First-principles data

Crystal & Symmetry & Case & measured & Functional & Remark & Result \\
\hline
CaZnF4 & I41/a & - & - & DFT (r2SCAN) & - & magnetic moment per atom 0.00 μB per atom \\
digallium pentatelluride & P4/nnc & - & - & r²SCAN+rVV10 & - & cell volume per atom 31.8 A^3/atom \\
cobalt nickel boride Co$_{2}$NiB & Pnma & (001) slab & - & DFT (r2SCAN) & - & surface formation energy 2.71 J/m^2 \\
TlAuO2 & Imma & - & - & DFT (r2SCAN) & - & ρ 11.14 g/cm3; decomposition energy ΔE$_{d}$ (compound minus competing phases) 77 meV per atom; atomisation energy per atom 3.26 eV atom⁻¹; D(E$_{F}$) 0.07 per eV per atom \\
Ag2MgSiSe4 & I-4 & - & - & DFT (r2SCAN) & - & magnetic moment per atom 0.00 μB per atom \\
AlNOZn(100) & I4$_{1}$md & - & - & DFT (r2SCAN) & - & surface formation energy 1.01 J/m^2 \\
Mg8TiSn7N16 & P1 & - & - & DFT (r2SCAN) & - & formation energy -0.62 eV atom⁻¹ \\
wurtzite aluminum antimonide & P6$_{3}$mc & temperature: 300 & AlSb (F-43m): thermal conductivity = 0.59 W/(cm K) (298 K) & hybrid DFT (HSE06) & - & κ$_{L}$ along c at 300 K (HSE06, phonon BTE) 47.25 W/m·K \\
ordered CuIn$_{0.5}$Ga$_{0.5}$O$_{2}$ & P$\bar{3}$m1 & - & - & DFT (r2SCAN) & - & ρ 6.34 g/cm3; decomposition energy ΔE$_{d}$ (compound minus competing phases) 67 meV per atom \\
La2AcRhO7 & Cmcm & - & - & hybrid DFT (HSE06) & - & calculated band gap 0.97 eV \\
silica & Pna2$_{1}$ & - & SiO2 (amorphous, vitreous silica): static permittivity = 3.8 (293 K) & DFT (r2SCAN) & - & ε$_{s}$ 3.8 \\
GeMoO$_{4}$ & C2/m & - & - & DFT (r2SCAN) & - & formation energy -1.94 eV atom⁻¹ \\
H$_{5}$Hf$_{4}$N & R$\bar{3}$m & - & - & DFT (r2SCAN) & - & formation energy -0.80 eV atom⁻¹ \\
Al$_{4}$As$_{2}$Ca$_{3}$Mg$_{2}$Si$_{4}$ & C2/m & - & - & Meep, on r²SCAN with the gap of HSE06 & - & extinction ratio of the wire-grid polariser at a wavelength of 365 nm 58.8 dB; wire-grid polarizer transmittance at 365 nm 58 % \\
trirutile-type magnesium tantalate & - & - & volume = 11.38 Å³/atom (diffraction) & DFT (r2SCAN) & - & cell volume per atom 11.4 A^3/atom \\
magnesium zirconium antimonide MgZrSb & I4/mmm & - & - & Ziman's formula (on r²SCAN's electron-phonon coupling, with PBEsol's spin-orbit correction) & - & r2SCAN phonon-limited temperature coefficient of resistivity α at 300 K with any correction for spin-orbit coupling 0.360 % per K \\
lanthanum iridium oxide La$_{4}$Ir$_{6}$O$_{19}$ & I23 & - & - & DFT (r2SCAN) & - & cell volume per atom 12.8 A^3/atom \\
DyZrNS2 & C2/m & gap: G0W0, wavelength: 589, thickness: 500 & - & r²SCAN with independent particles and G0W0's gap, at 589 nm & 4f levels left out & refractive index at 589 nm (for photon energies below the direct gap) 2.72; optical birefringence at λ = 589 nm (provided ħω is below the direct bandgap) 0.080 \\
potassium cobalt manganese oxide KCoMn$_{2}$O$_{6}$ & P$\bar{3}$1m & temperature: 300 & - & Boltzmann equation in r²SCAN+U & without scattering by spins & directionally averaged κ$_{L}$ at 300 K (BTE, r2SCAN+U) 24.21 W/m·K; lattice thermal conductivity κ$_{l}$ along the lowest-conductivity direction, calculated with r²SCAN+U at 300 K 2.02 W/m·K; κ$_{L}$,max/κ$_{L}$,min (r2SCAN+U, 300 K) 17.5 \\
Pr$_{8}$YGa intermetallic & P$\bar{3}$m1 & - & - & DFT (r2SCAN) & - & ρ 6.04 g/cm3; D(E$_{F}$) 0.905 per eV per atom \\
Sb(BO3)(TeO3) & P21 & - & - & r²SCAN+rVV10 & - & magnetic moment per atom 0.00 μB per atom \\
PH4Br & P4/nmm & - & - & hybrid DFT (HSE06) & - & calculated band gap 5.31 eV \\
Ag$_{2}$LiS$_{3}$SbSe & P2$_{1}$/c & - & - & DD-r²SCANH with spin-orbit coupling & - & calculated band gap 2.10 eV \\
thallium strontium silver telluride TlSr$_{6}$Ag$_{3}$Te$_{14}$ & P6$_{3}$/mcm & (10$\bar{1}$2) slab & - & r²SCAN+rVV10 & - & valence band maximum below the vacuum level 4.58 eV \\
wurtzite beryllium oxide & - & - & band gap = 10.59 eV (ground-state structure, not zinc-blende; at Γ) & hybrid DFT (HSE06) & - & calculated direct gap E$_{g}$^dir 9.57 eV \\
Ba4CaTiNb2O12 & R3m & - & - & Meep, on r²SCAN with the gap of HSE06 & - & extinction ratio of the wire-grid polariser at a wavelength of 193 nm 36.0 dB; wire-grid polarizer transmittance at 193 nm 27 % \\
zinc beryllium nitride ZnBe$_{2}$N$_{2}$ & P$\bar{3}$m1 & temperature: 300 & - & Boltzmann equation in PET-MAD, on a structure that the potential relaxed and DFT didn't & - & off-diagonal share of the lattice thermal conductivity at 300 K in an MLIP-based BTE calculation 3.47 %; 4-phonon scattering normalised by total scattering for heat-transporting modes at 300 K (phonon Boltzmann equation, MLFF) 14.6 %; phonon mean-free-path at a normalised accumulated thermal conductivity of 0.5 at 300 K (Peierls–Boltzmann equation, ML interatomic potential) 6.1 nm; 300 K lattice thermal conductivity (LTC) along a from the Peierls–Boltzmann equation using a machine-learned potential 13.89 W/m·K; lattice thermal conductivity along the b axis at 300 K from the Boltzmann transport equation with a machine-learning potential 13.89 W/m·K; lattice thermal conductivity κ$_{L}$ in the c direction at 300 K from the phonon BTE with a machine learning interatomic potential 4.66 W/m·K \\
AsSc$_{2}$Te & P6$_{3}$/mmc & - & - & r²SCAN+rVV10 & - & intermediate principal plasma energy normalized to the largest 1; total solar absorptance of a smooth, flat surface 59 %; light transmittance τ$_{v}$ of a layer of thickness 10 nm under daylight illumination 42 %; −ε$_{1}$/ε$_{2}$ at 1064 nm 0.00; R at 1064 nm 38 %; reflectance difference between polarizations at 1064 nm 14 points \\
tetraarsenic pentasulfide(10$\bar{1}$) & P2$_{1}$/m & - & - & r²SCAN+rVV10 & - & surface formation energy 0.14 J/m^2 \\
As$_{3}$Si & R$\bar{3}$m & - & - & hybrid DFT (HSE06) & - & calculated band gap 0.94 eV \\
Sr3Mg4Zn2N6 & C2/m & - & - & DFT (r2SCAN) & - & G-modulus 77 GPa; E 187 GPa \\
antimony thiophosphate & C2 & - & - & r²SCAN+rVV10 & - & formation energy -0.25 eV atom⁻¹ \\